Simulation summary

1. InNbO3 (indium niobium oxide) [R3m]: r2SCAN+D3(BJ) volume 13.5 Å³/atom
2. β-Ga2O3: PET-OMat-S (machine-learned potential) volume 11.0 Å³/atom; vs experiment: volume = 10.44 Å³/atom (273 K, diffraction)